CaAs (space group P-62m, hexagonal); r²SCAN+rVV10; volume: 26 Å3/atom [experiment: volume 26.39 Å³/atom (diffraction)]
KZnAs (space group P63/mmc); r²SCAN+rVV10; volume: 26 Å3/atom [experiment: volume 26.43 Å³/atom (diffraction)]
MgFeO4 (space group Cmcm, orthorhombic); r2SCAN; volume: 12 Å3/atom
InHf4N3 (space group P-6m2, hexagonal); r2SCAN; volume: 14 Å3/atom
Sc2Ti2O7 (space group C2/m, monoclinic); r²SCANh; volume: 13 Å3/atom
Ti2Sn3O10 (space group Cmmm, orthorhombic); r2SCAN; volume: 11 Å3/atom
SrZr2O5 (space group Cmcm, orthorhombic); r2SCAN; volume: 15 Å3/atom
La3YO6 (space group Ia-3, cubic); HSE06; volume: 17 Å3/atom